Computed values

Within DFT (PBE), Zn5S4Se in Cm is found to have an a of 6.737 Å, a b lattice parameter of 3.890 Å and a c-axis length of 16.07 Å.
A (001) slab of NiSi (about 11 Å thick) was studied in DFT (PBEsol), where its a equals 3.352 Å, its b lattice parameter equals 5.117 Å, its average distance from each atom to its closest neighbor equals 2.260 Å and its geometric thickness (center to center of the outermost atoms) equals 9.567 Å.
Within DFT (PBE), Zn substituting for Al (4-fold site) in theta-Al2O3 in C2/m (1 in 16) is found to have an a of 12.02 Å, a b lattice parameter of 2.950 Å, a c-axis length of 5.686 Å, a mean dopant–neighbour distance over the 4 closest atoms of 1.924 Å and a volume change per atom of 1.286 %.
LiC in #71 (under -1.5% of biaxial strain in the (100) plane) was studied in DFT (PBE), where its a equals 3.668 Å, its b lattice parameter equals 4.757 Å and its c-axis length equals 5.286 Å. Experiment gives LiC (Immm) a = 3.652, b = 4.831, c = 5.434 Å (diffraction, on the paper's own axes).
A C atom occupying a N lattice site (CN) (site 2 of 4) in GeSi2N4 in #11 (1 in 16) was studied in DFT-LDA, where its a equals 7.745 Å, its b lattice parameter equals 2.969 Å, its c-axis length equals 7.766 Å, its mean dopant–neighbour distance over the 3 closest atoms equals 1.804 Å and its volume change per atom equals 1.318 %.
HfNbTi2O8 in P1 was studied in DFT (PBEsol), where its a equals 3.902 Å, its b lattice parameter equals 6.511 Å and its c-axis length equals 6.675 Å.
A Sn atom occupying a Bi lattice site (SnBi) (site 6 of 6) in Bi2TeSe in #156 (16.7% Sn) was studied in PBE+D3(BJ), where its a equals 4.258 Å, its c-axis length equals 23.55 Å, its mean dopant–neighbour distance over the 6 closest atoms equals 3.146 Å and its volume change per atom equals -1.389 %.
Within DFT (PBEsol), Sn3SiGe2 in #44 is found to have an a of 4.262 Å, a b lattice parameter of 4.290 Å and a c-axis length of 18.30 Å.
In2Au3Sb5 in #160 was studied in DFT (PBEsol), where its a equals 4.449 Å, its c-axis length equals 53.78 Å, its ρ equals 7.724 g/cc, its average distance from each atom to its closest neighbor equals 2.684 Å and its minimum distance between any two atoms equals 2.640 Å.
Within DFT (PBE), a Te atom occupying a Sb lattice site (TeSb) in In2PSb in #156 (1 in 9) is found to have an a of 4.459 Å, a c-axis length of 7.308 Å, a mean dopant–neighbour distance over the 4 closest atoms of 2.926 Å and a volume change per atom of 0.827 %.
O substituting for N (site 2 of 4) in TiMoN2 in P3m1 (6.25% O) was studied in DFT (PBE), where its a equals 2.872 Å, its c-axis length equals 11.14 Å, its mean dopant–neighbour distance over the 6 closest atoms equals 2.218 Å and its volume change per atom equals 0.208 %.
Within PBE+D3(BJ), a Br atom occupying a Se lattice site (BrSe) (site 1 of 7) in WMo3SSe7 in #156 (1 in 21) is found to have an a of 3.258 Å, a c-axis length of 25.37 Å, a mean dopant–neighbour distance over the 3 closest atoms of 2.624 Å and a volume change per atom of -0.083 %.
Within DFT (PBEsol), shandite Co3InSnS2 is found to have an a of 5.216 Å and a c-axis length of 13.39 Å. As measured, it has a = 5.314, c = 13.488 Å (powder X-ray diffraction).
TiCoSi in P-62m was studied in DFT (PBE), where its a equals 6.024 Å and its c-axis length equals 3.713 Å.
Within DFT (PBEsol), Ni2Al5 in #166 is found to have an a of 2.814 Å and a c-axis length of 42.62 Å.
Within DFT (PBEsol), Cs2NaSbCl6 in #123 is found to have an a of 7.588 Å, a c-axis length of 5.336 Å, a ρ of 3.369 g/cc, an average distance from each atom to its closest neighbor of 2.852 Å and an average distance from Na to its 6 nearest neighbors of 2.740 Å.
Within r2SCAN meta-GGA, Hf3Zr2N5 in R-3m is found to have an a of 3.211 Å and a c-axis length of 39.60 Å.
Pd substituting for Au in hcp Au in P63/mmc (1 in 36) was studied in DFT (PBEsol), where its a equals 2.835 Å, its c-axis length equals 4.871 Å, its mean dopant–neighbour distance over the 12 closest atoms equals 2.865 Å and its volume change per atom equals -0.466 %.
Within DFT (PBEsol), Mn substituting for Mo in gamma-MoC in P-6m2 (25% Mn) is found to have an a of 2.841 Å, a c-axis length of 2.749 Å, a mean dopant–neighbour distance over the 6 closest atoms of 2.119 Å and a volume change per atom of -5.522 %.
Within r2SCAN meta-GGA, an Ag atom occupying a Zn lattice site (AgZn) in CdZnSeTe in #160 (1 in 7) is found to have an a of 4.331 Å, a c-axis length of 21.33 Å, a mean dopant–neighbour distance over the 4 closest atoms of 2.708 Å and a volume change per atom of 0.649 %.
Al3InGa2N6 in P1 was studied in DFT (PBE), where its a equals 5.225 Å, its b lattice parameter equals 5.592 Å and its c-axis length equals 5.594 Å.
In5P2As3 in #160 was studied in DFT (PBE), where its a equals 4.309 Å, its c-axis length equals 52.78 Å, its ρ equals 5.054 g/cc, its average distance from each atom to its closest neighbor equals 2.619 Å and its minimum distance between any two atoms equals 2.584 Å.
B1 SrO was studied in DFT-LDA, where its a equals 5.060 Å. Experiment gives it a = 5.15 Å (rock salt).
Within r2SCAN meta-GGA, an As atom occupying a Se lattice site (AsSe) (site 1 of 2) in Cd3S2Se in #156 (1 in 6) is found to have an a of 4.207 Å, a c-axis length of 20.77 Å, a mean dopant–neighbour distance over the 4 closest atoms of 2.581 Å and a volume change per atom of -0.208 %.
Co substituting for Ru in RuNiAl4 in R-3m (1 in 4) was studied in DFT (PBEsol), where its a equals 4.018 Å, its c-axis length equals 19.93 Å, its mean dopant–neighbour distance over the 8 closest atoms equals 2.430 Å and its volume change per atom equals -1.460 %.
Within DFT (PBEsol), a C atom occupying a N lattice site (CN) (site 3 of 3) in Sc4AlN5 in #166 (1 in 20) is found to have an a of 3.112 Å, a c-axis length of 38.06 Å, a mean dopant–neighbour distance over the 6 closest atoms of 2.240 Å and a volume change per atom of 0.563 %.
Within PBE+D3(BJ), a Sb atom occupying a Nb lattice site (SbNb) in HfNbS4 in #10 (1 in 4) is found to have an a of 5.694 Å, a b lattice parameter of 3.531 Å, a c-axis length of 6.148 Å, a mean dopant–neighbour distance over the 6 closest atoms of 2.614 Å and a volume change per atom of 4.271 %.
MoSTe in #8 was studied in PBE+D3(BJ), where its a equals 13.57 Å, its b lattice parameter equals 3.325 Å, its c-axis length equals 5.725 Å, its ρ equals 6.710 g/cc, its average distance from each atom to its closest neighbor equals 2.500 Å and its cell angle beta (conventional cell) equals 101.5 °.
An O atom occupying a N lattice site (ON) (next to 1 Ga and 3 In) in InGaN2 in #156 (under +0.75% of biaxial strain in the (0001) plane (on the ordered crystal's own axes), 1 in 18) was studied in DFT-LDA, where its a equals 3.349 Å, its c-axis length equals 5.445 Å, its mean dopant–neighbour distance over the 4 closest atoms equals 2.102 Å and its volume change per atom equals 0.481 %.
Within r2SCAN+D3(BJ), WMoSe4 in #12 is found to have an a of 26.69 Å, a b lattice parameter of 3.301 Å, a c-axis length of 5.719 Å, a ρ of 8.039 g/cc, an average distance from each atom to its closest neighbor of 2.526 Å and a cell angle beta (conventional cell) of 102.4 °.
C15 ZrZn2 in #227 was studied in DFT (PBEsol), where its a equals 7.286 Å. When it is measured, a = 7.394 Å (MgCu2 type (C15)).
Ti2MoAl in #225 was studied in DFT (PBEsol), where its a equals 6.287 Å, its ρ equals 5.846 g/cc, its average distance from each atom to its closest neighbor equals 2.722 Å and its minimum distance between any two atoms equals 2.722 Å.